Task: estimate the r²SCAN result for VW2AlC2 (space group P63/mmc).
Answer: volume 11.8 Å³/atom

Q: What does r2SCAN+rVV10 give for GdLiCl4 (space group I4_1/a)?
A: The volume is 22.6 Å³/atom.
In experiments on it, the volume is 22.91 Å³/atom (diffraction).

Task: estimate the r²SCAN result for spinel Sc2ZnS4.
Answer: volume 20.6 Å³/atom

Q: What does r2SCAN+rVV10 give for MgSO4 (space group Cmcm)?
A: The volume is 10.8 Å³/atom.
As measured, MgSO4 (Cmcm) has a volume of 10.96 Å³/atom (4 K, diffraction).

Q: What does r²SCAN give for iridarsenite (iridium diarsenide) (space group P2_1/c)?
A: The volume is 17.6 Å³/atom.
Measurements on IrAs2 (P21/c) find a volume of 17.34 Å³/atom (diffraction).

Task: estimate the r²SCAN result for B2 RuTa.
Answer: volume 15.8 Å³/atom
As measured, RuTa (Pm-3m) has a volume of 16.19 Å³/atom (diffraction).

Task: estimate the r²SCAN result for potassium hexafluoronickelate(IV) (space group Fm-3m).
Answer: volume 14.4 Å³/atom

Task: estimate the r2SCAN+D4 result for AsSBr (space group Ama2).
Answer: volume 30.7 Å³/atom